Calculated properties

DFT-r2SCAN predicts that KAlS2 (space group C2/c) has a hole mass (harmonic mean over directions) of 2.366 m_e and a median energy of the optical transitions of 7.784 eV.

DFT-HSE06 gives the Sn_Sb defect in Ra2MgSb2 (space group #72) (1 in every 12 substituted) a theoretical widest gap near the Fermi level of 0.517 eV, a theoretical gap between filled and empty levels of 0.517 eV, a net spin moment of the cell of 1 μB and a largest spin moment on one atom of 0.281 μB.

PBE0 predicts that a neutral Hg vacancy in HgCr2O4 (space group I41/amd) (28-atom cell) (remark: doubtful) has a theoretical widest gap near the Fermi level of 1.891 eV.

DFT-PBEsol gives the Si_Sb defect (site 3 of 4) in In5Ga2Sb7 (space group #119) (1 in every 14 substituted) a substitution energy of 0.94 eV.

DFT-r2SCAN predicts that a Na dopant on a Sc site in B1 ScN (on 1 of 16 sublattice sites) has a theoretical widest gap near the Fermi level of 0.675 eV and a theoretical gap between filled and empty levels of 0.000 eV. When undoped ScN (Fm-3m) is measured, the band gap is 0.9 eV.

DFT-r2SCAN gives GaSe (space group #225) a bulk modulus of 66 GPa. As measured, GaSe (P-6m2) has a bulk modulus of 28.6 GPa (the Reuss average, which is a lower bound, from measured elastic constants).

revTPSS predicts that ordered WSe0.5Te1.5 (space group #11) has a hole mass (harmonic mean over directions) of 1.536 m_e.

r2SCAN+D3(BJ) predicts that HfTa2Se6 (space group #12) has a lattice constant a of 13.91 Å, a lattice constant b of 3.561 Å, a lattice constant c of 8.803 Å, a density of 8.161 g/cm³, a mean distance to the nearest neighbour of 2.601 Å and a β of the conventional cell of 108.8 °.

DFT-PBEsol gives a film with its surfaces parallel to the (001) planes of LaZn2In (film thickness ~8 Å, plane indexed on the ordered lattice, Cd replacing the outermost In atoms) a density of states within about 0.2 eV of the Fermi level of 0.730 states/eV per atom.

PBEsol+DMFT gives Co4Ni (space group #12) a largest lasting moment of a d shell in the paramagnet of 0.716 μB, a largest instantaneous moment of a d shell of 1.599 μB and a mass enhancement of the quasiparticles of 2.109.

DFT-r2SCAN gives the neutral V_Ga defect (site 2 of 3) in MgLa2Au3Ga4 (space group #115) (30-atom supercell, referenced to the pure elements) a formation energy of 1.42 eV.

DFT-PBEsol gives the (1 1 0) surface plane of ZrCuGa (space group #216) (t_film = 12.5 Å) a theoretical band gap of 0.00 eV.

DFT-r2SCAN gives the (100) surface of Y5SbBi4 (space group I4/m) (9.8 Å film) (remark: doubtful: the gap is so narrow that the bands may be crossed or inverted) a theoretical band gap of 0.13 eV.

vdW-DF-cx gives the Bi_Sb defect (next to 3 Ca, 1 Hf and 2 Zr) in ordered CaHf0.5Zr0.5Sb2 (space group #10) (1 in every 16 substituted) (remark: doubtful: it includes the strain energy of another functional's geometry) a substitution energy of 0.51 eV.

DFT-r2SCAN gives Ta2NbWC4 (space group #160) a lattice constant a of 3.142 Å, a lattice constant c of 30.74 Å, a density of 13.02 g/cm³, a mean distance to the nearest neighbour of 2.209 Å and a shortest distance between two atoms of 2.191 Å.

DFT-HSE06 gives the (1 0 0) surface plane of MnCu4S5 (space group #82) (t_film = 8.1 Å) (remark: doubtful: it includes the strain energy of another functional's geometry) a surface energy of 0.56 J/m².

DFT-PBEsol predicts that the S_O defect in La2ZnO2 (space group #139) (1 in every 10 substituted) has a density of states within about 0.4 eV of the Fermi level of 0.522 states/eV per atom.

r2SCAN+SOC predicts that Sb substituting for Bi (8-fold site) in CaCuBi2 (space group P4/nmm) (1 in 16) (remark: doubtful: it includes the strain energy of another functional's geometry) has a substitution energy of -0.13 eV.

DFT-r2SCAN predicts that the (110) surface of BaRuCoO5 (space group C2/c) (10.4 Å film) (remark: doubtful) has an electron affinity of 3.78 eV.

DFT-r2SCAN gives the Nb_Pd defect in A15 V3Pd (1 in every 8 substituted) a density of states within about 0.4 eV of the Fermi level of 1.161 states/eV per atom.

DFT-PBEsol predicts that the (1 1 0) surface plane of PbCO2Cl (space group #12) (t_film = 16.6 Å) has a surface energy of 0.20 J/m².

r2SCAN+SOC predicts that the Ga_Al defect (next to 4 Pt) in Pt2CuAl3 (space group #115) (1 in every 12 substituted) (remark: doubtful: it includes the strain energy of another functional's geometry) has a substitution energy of 0.50 eV.

DFT-PBEsol predicts that the neutral V_Hf defect in Hf6Zr2N (space group #225) (36-atom supercell, referenced to the pure elements) (remark: doubtful) has a formation energy of 2.76 eV.

DFT-PBEsol gives the (1 0 0) surface plane of BaMgS2 (space group #59) (t_film = 12.5 Å) an ionization potential of 4.80 eV.

mBEEF gives Al substituting for In (site 1 of 3) in Pt3In2 (space group P63/mmc) (1 in 16) (remark: doubtful: it includes the strain energy of another functional's geometry) a substitution energy of -1.01 eV.

DFT-HSE06 gives the (010) surface of Na5InO4 (space group Pmmn) (11.4 Å film) a theoretical band gap of 2.64 eV.

OFR2 predicts that a film with its surfaces parallel to the (10-10) planes of TiTaAl (thickness ≈ 8 Å, Ga substituted for the outermost Al) has a density of states within about 0.2 eV of the Fermi level of 0.876 states/eV per atom.

DFT-PBEsol predicts that the neutral V_Zn defect (site 1 of 4) in Mg3RhZn8 (space group #8) (36 atoms per supercell) has a density of states within about 0.4 eV of the Fermi level of 0.272 states/eV per atom.

DFT-r2SCAN predicts that the (11-20) surface plane of SrZnOTe (space group #186) (t_film = 6.2 Å) has a surface energy of 0.52 J/m².

DFT-r2SCAN gives the (0001) surface plane of Ag3Sn (space group #194) (t_film = 4.7 Å) a surface energy of 0.71 J/m².

TM predicts that Hg substituting for Al in TiNbMoAl (space group P4mm) (1 in 8) (remark: doubtful: it includes the strain energy of another functional's geometry) has a substitution energy of 0.96 eV.

r2SCAN+D3(BJ) gives the Cl_S defect (site 7 of 8) in ordered Mg0.25Zn0.75S (space group #156) (1 in every 24 substituted) (remark: doubtful) a net spin moment of the cell of 0.000 μB and a largest spin moment on one atom of 0.000 μB.